When Sr2InSbO6 (space group C2/m) is calculated with MACE-MPA-0 (machine-learned potential), the bulk modulus is 131 GPa. We ran r2SCAN on HfCr2SiC4 (space group P3m1) and found that its density is 6.468 g/cm³, its mean distance to the nearest neighbour is 1.928 Å, its lattice constant a is 3.261 Å, its lattice constant c is 9.996 Å and its mean distance from the Hf site to its 4 nearest neighbours is 2.121 Å. When Ga2Te5 (space group I4/m) is calculated with PBEsol, the volume is 30.2 Å³/atom. We ran r2SCAN on Nb4SiGe3Se4 (space group I-42m) (remark: doubtful: it includes the strain energy of another functional's geometry) and found that its energy of mixing from NbSiSe and NbGeSe in the P4/nmm structure is -16.30 meV/atom. When Ba2Ag2SeTeH2 (space group P4mm) is calculated with SCAN, the calculated smallest direct gap is 1.840 eV. We ran mBJ on CsMgCuSe2 (space group Cmme) and found that its mean electron mass is 0.45 m_e. When InZn5 (space group P4/mmm) is calculated with r2SCAN, the density is 7.485 g/cm³, the mean distance to the nearest neighbour is 2.718 Å, the lattice constant a is 2.889 Å, the lattice constant c is 11.74 Å and the mean distance from the Zn site to its 12 nearest neighbours is 2.815 Å. When SrSbAsO6 (space group P312) is calculated with PBEsol, the mean electron mass is 0.42 m_e. We ran r2SCAN on NiZrO3 (space group R-3) (remark: without LO-TO splitting) and found that its top optical phonon is 661 cm-1. When CuAlCOCl4 (space group P-1) is calculated with PET-OMat-S+D3(BJ) (machine-learned potential), the volume is 23.0 Å³/atom. In the lab, it shows a volume of 24.41 Å³/atom (298 K, diffraction). We ran PBEsol on LiZrPtIn (space group F-43m) ((001) in-plane biaxial strain of +2%) and found that its energy relative to the unstrained cell is 7.146 meV/atom and its mean in-plane stress, positive in tension is 3.432 GPa. When HfZr2TiN4 (space group Pmm2) is calculated with PET-OMat-S (machine-learned potential), the energy of formation is -1.78 eV/atom. When 2H-WS2 (space group P63/mmc) (+2.25% shear strain between [0001] and [1-100]) is calculated with optB88-vdW, the energy relative to the unstrained cell is 0.424 meV/atom and the shear stress is 0.324 GPa. We ran r2SCAN on CuGeNO (space group Pmc21) and found that its mean electron mass is 0.52 m_e. When Co4Ni (space group Immm) is calculated with vdW-DF-cx, the calculated band gap is 0.00 eV. When In3VO4 (space group Imm2) is calculated with LDA, the energy of formation is -1.67 eV/atom. We ran r2SCAN on Fr6Se2IBr (space group P-6m2) ((0001) in-plane biaxial strain of +1%) and found that its energy relative to the unstrained cell is 0.504 meV/atom and its mean in-plane stress, positive in tension is 0.133 GPa. We ran r2SCAN on NaAlAsH (space group P63mc) (+2% strain along the [11-20] axis, no transverse cell relaxation) and found that its calculated band gap is 2.30 eV. We ran PBEsol on SrCa2NAs (space group P4/mmm) (on the lattice of SrCa2NSb) and found that its lowest optical phonon at the zone centre (negative if imaginary) is -32.92 cm⁻¹. When full-Heusler CrCo2Al is calculated with HSE06, the density of states within about 0.2 eV of the Fermi level is 0.292 states/eV per atom, the spin polarisation near the Fermi level is 79.07 % and the largest spin moment on one atom is 1.201 μB. We ran r2SCAN+D3(BJ) on MgGa3 (space group I4/mmm) and found that its volume is 17.4 Å³/atom. We ran r2SCAN+D3(BJ) on Pd3Ag (space group I4/mmm) and found that its resistivity times mean free path, ρλ (along c) is 10.02 10⁻¹⁶ Ω m². When CdIn4P4Se (space group R3m) is calculated with PBEsol, the mean electron mass is 0.04 m_e. We ran HSE06 on Si3C (space group P3m1) (at 15 GPa) and found that its calculated band gap is 0.00 eV. When Nb6PtSn (space group Pm-3) is calculated with PET-MAD-S 1.6 (machine-learned potential), the energy of formation is -0.32 eV/atom. When ZrTaSnTe6 (space group P3m1) is calculated with rev-vdW-DF2, the density of states within about 0.2 eV of the Fermi level is 0.533 states/eV per atom. When TlInZnSiTe4 (space group I222) ([100] axis strained uniaxially by +1.5%) is calculated with HSE06, the calculated smallest direct gap is 0.642 eV, the energy relative to the unstrained cell is 1.179 meV/atom and the uniaxial stress, positive in tension is 0.812 GPa. We ran SevenNet-l3i5 (machine-learned potential) on Rh3NiGa2 (space group P2/m) (on the lattice of Rh3PtGa2) (remark: without LO-TO splitting) and found that its top optical phonon is 214 cm-1. We ran PBEsol on Cd4SnSiO8 (space group F-43m) and found that its shear modulus (Hill average) is 38.37 GPa, its Young's modulus (Hill average) is 106.0 GPa, its elastic constant C11 is 198.1 GPa, its elastic constant C12 is 124.5 GPa and its elastic constant C44 is 39.45 GPa. We ran SCAN+rVV10 on TiMoPtCu (space group Pmmm) and found that its energy of formation is -0.43 eV/atom. When Ca2CrO4 (space group I4/mmm) is calculated with r2SCAN (remark: without LO-TO splitting), the top optical phonon is 664 cm-1. When Sr3CaAu2Sb2 (space group P-4m2) is calculated with r2SCAN (remark: doubtful), the mean electron mass is 0.17 m_e.